Simulation summary

Sc2In2AlGaN6 (No. 8)
functional: HSE
computed band gap: 2.95 eV

Al3GaAs4 (Cm)
functional: optB88-vdW
computed band gap: 1.12 eV
lab value: Ga0.25Al0.75As (alloy, F-43m): band gap 2.0 eV (300 K, indirect, Schottky barrier photoresponse)

Pd (palladium), (110)-oriented film, approximately 8 Å thick, with Cu on the outermost Pd sites
functional: GGA-PBE
computed band gap: 0.00 eV

Li2FCl (11-20) surface (No. 156), slab thickness = 10.7 Å
functional: r2SCAN0+D4
computed band gap: 8.02 eV

ordered Hf0.5Ti0.5C (110) surface (No. 123), slab thickness = 11.2 Å
functional: GGA-PBE
computed band gap: 0.00 eV

SnGe4STe4 (Cm), (010) surface, 6.3 Å film
functional: GGA-PBE
computed band gap: 0.67 eV

stishovite (silicon(IV) oxide) (No. 136)
functional: HSE06@PBE
computed band gap: 7.31 eV
lab value: optical gap 8.75 eV (single crystal, 290 K, optical absorption threshold)

WGeSi, (110)-oriented film, approximately 9 Å thick, with Pt on the outermost Ge sites
functional: GGA-PBEsol
computed band gap: 0.00 eV

ordered Ba0.5Ca0.5F2 (11-20) surface (No. 166), slab thickness = 4.1 Å
functional: PW91
computed band gap: 5.72 eV

GeBiSbSe4 (No. 160)
functional: r2SCAN+rVV10
computed band gap: 0.37 eV

PrCoMnSi2 (100) surface (No. 119), slab thickness = 4.0 Å
functional: GGA-PBEsol
computed band gap: 0.00 eV

HgMg2ZnS2Se2 (No. 38)
functional: r2SCANh
computed band gap: 2.34 eV

V2Cl2FBr3, 2D form
functional: r²SCAN
computed band gap: 0.62 eV

Na4Zn4SiCSe2 (No. 107)
functional: HSE06@PBE
computed band gap: 1.51 eV

MgScGaO4 (No. 160)
functional: HSE
computed band gap: 4.98 eV

Al5GaN4As2 (No. 157)
functional: HSE06@PBE
computed band gap: 0.98 eV

wurtzite boron nitride (11-20) surface, slab thickness = 10.2 Å
functional: non-SCC DFTB+LJ (tight binding)
computed band gap: 4.43 eV
lab value: bulk BN (h-BN, P63/mmc): band gap 5.9 eV (approximate)

CrOBr (chromium oxide bromide) (No. 59), 2D form, layer count 2
functional: r2SCAN+rVV10
computed band gap: 1.20 eV

CaFe2PAs (I4mm), (100) surface, 7.7 Å film
functional: GGA-PBE
remark: doubtful
computed band gap: 0.00 eV

AlSb (F-43m), (110) surface, 19.8 Å film
functional: GGA-PBEsol
computed band gap: 0.65 eV
lab value: bulk AlSb (zincblende, F-43m): band gap 1.6 eV (0 K)

SnGeO4 (P21212), (010) surface, 7.7 Å film
functional: PBE+D3(BJ)
computed band gap: 1.15 eV

ordered InTe0.5Se0.5 (No. 8), 2D form, 1-layer
functional: HSE06@PBE
computed band gap: 2.07 eV

BaNa2S2 (11-20) surface (No. 164), slab thickness = 13.6 Å
functional: HSE06@PBE
computed band gap: 3.42 eV

HfTe2 (P-3m1), sheet, 1 layer
functional: RPBE
computed band gap: 0.00 eV